{"compound": "Al2BiSbO8", "space_group": "No. 71", "method": "DFT-PBEsol", "directionally averaged hole effective mass (harmonic mean) [m_e]": 1.281, "Hill shear modulus [GPa]": 105.3, "aggregate Young's modulus Y (VRH) [GPa]": 268.1, "frequency of the highest optical mode at Γ in the computed cell [cm-1]": 740.9, "excess enthalpy over a mechanical mixture of Cmmm AlBiO4 and Cmmm AlSbO4 [meV per atom]": 6.103, "νH": 0.273}
{"compound": "In5AlSb6", "space_group": "No. 115", "method": "DFT-PBEsol", "remark": "doubtful", "c-axis component of the lattice thermal conductivity tensor at 300 K [W m⁻¹ K⁻¹]": 6.984}
{"compound": "Ba3SrZn4O8", "space_group": "No. 6", "method": "DFT-HSE06", "remark": "doubtful: it includes the strain energy of another functional's geometry", "excess enthalpy over a mechanical mixture of Pnma SrZnO2 and Pnma BaZnO2 [meV per atom]": 8.462}
{"compound": "ScCu2AlO4", "space_group": "P-3m1", "method": "DFT-PBEsol", "elastic constant C33 [GPa]": 477.0, "elastic constant C44 [GPa]": 27.11, "νH": 0.340, "longitudinal wave speed cL in a polycrystal [km s⁻¹]": 6.979, "polycrystalline transverse sound velocity [km s⁻¹]": 3.438, "Debye characteristic temperature from elastic data [K]": 513.2}
{"compound": "In2GaAs3", "space_group": "No. 156", "method": "DFT-r2SCAN", "remark": "without LO-TO splitting", "highest optical phonon frequency at Γ [cm-1]": 258}
{"compound": "In2B3P5", "space_group": "No. 44", "method": "DFT-PBEsol", "B0 [GPa]": 96}
{"compound": "InSb", "space_group": "P21/m", "method": "DFT-PBEsol", "remark": "doubtful", "mean density of states in a window of roughly ±0.2 eV centred on EF [states/eV per atom]": 0.420}
{"compound": "TaVGa", "space_group": "Imma", "system": "-0.5% biaxial strain in the (100) plane", "method": "DFT-HSE06", "cell volume per atom [A^3/atom]": 15.0}
{"compound": "TiCuAg", "space_group": "P63/mmc", "method": "DFT-r2SCAN", "crystal density [g/cm3]": 8.152, "nearest-neighbor distance averaged over all atoms [angstrom]": 2.581, "unit-cell parameter a [angstrom]": 4.447, "lattice parameter c [angstrom]": 5.217, "average distance d_avg from Cu to the 11 nearest atoms [angstrom]": 2.745, "average distance d_avg from Ag to the 11 nearest atoms [angstrom]": 2.745}
{"compound": "Ga3AlP2As2", "space_group": "No. 42", "system": "shear strain of +3.6% between the [010] and [001] directions", "method": "DFT-PBEsol", "lowest optical phonon frequency at Γ (imaginary shown as negative) [cm-1]": 88.35}
{"compound": "CaCu4Cd", "space_group": "F-43m", "system": "on the lattice of CaCu4In", "method": "rSCAN", "mean density of states in a window of roughly ±0.2 eV centred on EF [states/eV per atom]": 0.545}
{"compound": "MoP", "space_group": "No. 187", "method": "DFT-PBEsol", "ρλ figure of merit for basal-plane transport [10⁻¹⁶ Ω m²]": 12.53, "ρ0 × λ (∥ c) [10⁻¹⁶ Ω m²]": 8.947}
{"compound": "HInO2", "space_group": "R3m", "method": "vdW-DF-C09", "computed lowest direct bandgap [eV]": 2.241, "lab value": "HInO2 (Pmn21): optical gap = 3.7 eV (at an unstated temperature, by diffuse reflectance, on a powder)"}
{"compound": "Cd3Zn4Se7", "space_group": "No. 146", "method": "DFT-HSE06", "E_form [eV per atom]": -0.82}
{"compound": "half-Heusler TiPtGe", "method": "PBEsol on HSE06 bands + SOC", "300 K hole mobility μp, avg. over crystal directions [cm2/V·s]": 85.59, "hole mobility at 300 K averaged over directions in the strained plane [cm2/V·s]": 85.59, "μh (300 K, perpendicular to the strained plane) [cm2/V·s]": 85.59}
{"compound": "ScAgSe2", "space_group": "R3m", "system": "+3% uniaxial strain along [0001]", "method": "DFT-PBEsol", "remark": "doubtful", "relative permittivity εr (electronic contribution, averaged over directions)": 10.64, "directionally averaged long-wavelength refractive index": 3.262}